Calculated properties

1. RbNbO3 (rubidium niobium oxide) (P4mm, No. 99): r²SCAN+rVV10 volume 13.6 Å³ per atom [observed: RbNbO3 (P-1): volume = 17.24 Å³/atom (diffraction)]
2. Nb4B8H (Cm, No. 8), treated as non-magnetic: r²SCAN density 6.71 g/cm³, cohesive energy 6.49 eV/atom, states at Fermi level 0.332 per eV per atom
3. Cr3GeC (Cmcm, No. 63): r²SCAN volume 11.8 Å³ per atom
4. 10^18.85 cm⁻³ Be-doped GaAs from growth at 750 °C and anion share 0.45: VASP (PBEsol) log10 of the holes per cm³ 18.85, log10 of the compensating charge per cm³ 12.97, log10 of the solubility per cm³ 20.59, supersaturation -0.767 eV
5. Sn dissolved in Ag at 265 °C: our DFT code (LDA) solute's relaxation volume 5.85 Å³, attempt frequency 2.29 THz, activation energy of the solute's diffusion 1.66 eV, log10 of the solute's D in cm²/s -17.45
6. intermetallic ScHfNi2Pb2(001) (P-4m2, No. 115): r²SCAN adsorption energy of whole CH4 in r2SCAN -0.23 eV
7. wolframite-type InVO4: r²SCAN+rVV10 volume 10.9 Å³ per atom [observed: InVO4 (Cmcm): volume = 13.53 Å³/atom (diffraction)]
8. LaPt2P2 (P4/nmm), (112) surface: learned potential, on a structure that it relaxed and DFT didn't adsorption energy of H by a learned potential, on a structure that it relaxed and DFT didn't -0.28 eV, adsorption energy of CH3 by a learned potential, on a structure that it relaxed and DFT didn't 0.15 eV, adsorption energy of H less that of CH3 by a learned potential, on a structure that it relaxed and DFT didn't -0.43 eV